r2SCAN+rVV10 with independent particles and HSE06's gap, where absorption reaches 1 per μm run on KSb5S8 (space group #7), based on the r²SCAN-rVV10 crystal structure finished: computed optical gap = 2.25 eV [measured: optical gap 1.82 eV (crystalline)]
r2SCAN+U with independent particles and HSE06's gap, where absorption reaches 1 per μm run on pyrophanite (MnTiO3) (space group R-3), on the r2SCAN+U structure (remark: by direct transitions alone, 0.06 eV above the indirect gap) finished: computed optical gap = 3.64 eV
r2SCAN+rVV10 with independent particles and HSE06's gap, where absorption reaches 1 per μm run on tetragonal AuCsBr3 perovskite, based on the r²SCAN-rVV10 crystal structure finished: computed optical gap = 0.78 eV [measured: optical gap 1.6 eV (distorted perovskite, optical reflectivity)]
G0W0 and the Bethe-Salpeter equation, for the lowest exciton, which may be dark or indirect run on Nb3Se5Cl7 (space group #11), based on the r²SCAN-rVV10 crystal structure finished: computed optical gap = 1.80 eV [measured: band gap 1.49 eV (monoclinic, 300 K)]
r2SCAN with independent particles and r2SCAN's gap, where absorption reaches 1 per μm run on LiH (space group Fm-3m), on the r2SCAN structure finished: computed optical gap = 3.63 eV
G0W0 and the Bethe-Salpeter equation, for the lowest exciton, which may be dark or indirect run on cubic yttrium oxide (space group #206), based on the r2SCAN crystal structure finished: computed optical gap = 5.74 eV [measured: band gap 5.8 eV]
G0W0 and the Bethe-Salpeter equation, for the lowest exciton, which may be dark or indirect run on NbS2Cl2 (space group C2/m), on the r2SCAN+rVV10 structure finished: computed optical gap = 2.19 eV [measured: band gap 1.89 eV (single crystal, 298 K, indirect, optical absorption)]
r2SCAN with independent particles and HSE06's gap, where absorption reaches 1 per μm run on cubic copper nitride, based on the r2SCAN crystal structure (remark: by direct transitions alone, 0.79 eV above the indirect gap) finished: computed optical gap = 1.66 eV [measured: band gap 1.75 eV]
r2SCAN with independent particles and HSE06's gap, where absorption reaches 1 per μm run on Li2MoO6Te (space group #14), based on the r2SCAN crystal structure (remark: by direct transitions alone, 0.15 eV above the indirect gap) finished: computed optical gap = 4.41 eV
G0W0 and the Wannier-Mott model, for the lowest exciton, which may be dark or indirect run on ZnTm2S4 (space group #62), based on the r2SCAN crystal structure (remark: with the binding by the Wannier–Mott model; 4f levels left out) finished: computed optical gap = 3.94 eV [measured: band gap 3.6 eV (olivine type)]
G0W0 and the Wannier-Mott model, for the lowest exciton, which may be dark or indirect run on cubic tin telluride, based on the r2SCAN crystal structure (remark: with the binding by the Wannier–Mott model) finished: computed optical gap = 0.27 eV [measured: band gap 0.18 eV (rock salt)]
G0W0 and the Wannier-Mott model, for the lowest exciton, which may be dark or indirect run on iridium disulfide (space group #62), based on the r2SCAN crystal structure (remark: estimated for the indirect exciton, with the direct one at 1.06 eV, and with the binding by the Wannier–Mott model) finished: computed optical gap = 0.96 eV [measured: optical gap 0.9 eV (300 K, direct)]
r2SCAN+rVV10 with independent particles and HSE06's gap, where absorption reaches 1 per μm run on Sr2SnSe5 (space group P21212), on the r2SCAN+rVV10 structure (remark: by direct transitions alone, 0.22 eV above the indirect gap) finished: computed optical gap = 1.97 eV
r2SCAN+rVV10 with independent particles and HSE06's gap, where absorption reaches 1 per μm run on K4GeP4S12 (space group #15), based on the r²SCAN-rVV10 crystal structure (remark: by direct transitions alone, 0.14 eV above the indirect gap) finished: computed optical gap = 3.30 eV [measured: K4GeP4S12 (monoclinic): band gap 3.0 eV (single crystal)]
r2SCAN with independent particles and HSE06's gap, where absorption reaches 1 per μm run on Mn3Sm2Sb4S12 (space group #12), based on the r2SCAN crystal structure (remark: by direct transitions alone, 0.37 eV above the indirect gap; 4f levels left out) finished: computed optical gap = 2.07 eV [measured: optical gap 1.5 eV]
r2SCAN+rVV10 with independent particles and G0W0's gap, where absorption reaches 1 per μm run on indium(I) bromide (space group #63), based on the r²SCAN-rVV10 crystal structure (remark: by direct transitions alone, 0.43 eV above the indirect gap) finished: computed optical gap = 2.28 eV [measured: band gap 2.13 eV (an indirect exciton gap, at 2 K, by wavelength-modulated absorption, on a single crystal)]